Computed values

[AM05] MgRuAgSi [F-43m]: mean atomic volume = 14.3 A^3/atom
[DFT (PBEsol)] MnIn [P6/mmm]: mean atomic volume = 18.9 A^3/atom
[DFT (r2SCAN)] Sn2Nb2O7 [C2/m]: mean atomic volume = 14.3 A^3/atom
[DFT (PBEsol)] CaTi2Ir3 [P4/mmm]: mean atomic volume = 16.2 A^3/atom
[PET-OMAD-S (machine-learned potential)] ordered Ga0.5Al0.5N [R-3m], at 6 gigapascals: mean atomic volume = 8.6 A^3/atom
[DFT (LDA)] A15 Mo3Ga [Pm-3n]: mean atomic volume = 14.5 A^3/atom; vs measured: volume = 15.05 Å³/atom (45 K, diffraction)
[PET-MAD-S 1.6 (machine-learned potential)] Hf6PtAl2 [P-62m], at 2 gigapascals: mean atomic volume = 19.8 A^3/atom
[PET-OMAD-S+D3(BJ) (machine-learned potential)] Y4Te3SeS3 [C2]: mean atomic volume = 26.1 A^3/atom
[DFT (LDA)] CsRbSn2O3 [R-3m]: mean atomic volume = 23.4 A^3/atom
[r²SCAN+SOC] CaLaAu4 [Imm2]: mean atomic volume = 23.0 A^3/atom
[HSE03] FrFeF6 [R-3m]: mean atomic volume = 19.2 A^3/atom
[PET-MAD-S 1.6 (machine-learned potential)] Al3NPSb [P3m1]: mean atomic volume = 19.2 A^3/atom
[DFT (r2SCAN)] TaAu3 [P4/mmm]: mean atomic volume = 17.5 A^3/atom
[SevenNet-l3i5 (machine-learned potential)] Ni3Sn-type Mn3Sn: mean atomic volume = 14.3 A^3/atom; vs measured: volume = 15.77 Å³/atom (diffraction)
[MACE-MPA-0 (machine-learned potential)] stannite Cu2ZnGeSe4 [I-42m], +1% isotropic strain within the (001) plane: mean atomic volume = 22.8 A^3/atom; vs measured: unstrained Cu2ZnGeSe4 (I-42m): volume = 21.73 Å³/atom (diffraction)
[HSE06+D3] SbGaSSe2 [R3m]: mean atomic volume = 25.9 A^3/atom
[GAM] Ga3Al3P2Sb4 [P3m1]: mean atomic volume = 27.4 A^3/atom
[r²SCAN+D3(BJ)] BeZn2CdSeTe3 [Pm]: mean atomic volume = 26.6 A^3/atom
[vdW-DF2] Mo2Ru2CN [Pm]: mean atomic volume = 12.8 A^3/atom
[DFT (r2SCAN)] V5Mo2 [I4/mmm], at 10 gigapascals: mean atomic volume = 13.3 A^3/atom
[DFT (r2SCAN)] ordered Si0.5Ge0.5 [Fmmm], -1.5% isotropic strain within the (001) plane: mean atomic volume = 22.1 A^3/atom
[PET-OMat-S (machine-learned potential)] Cu2CdSnSe3S [Cm]: mean atomic volume = 24.4 A^3/atom
[hybrid DFT (HSE06)] hcp Ag [P63/mmc]: mean atomic volume = 17.8 A^3/atom; vs measured: volume = 17.81 Å³/atom (diffraction)
[r²SCAN+D3(BJ)] ordered MgTe0.2Se0.8 [Immm]: mean atomic volume = 21.2 A^3/atom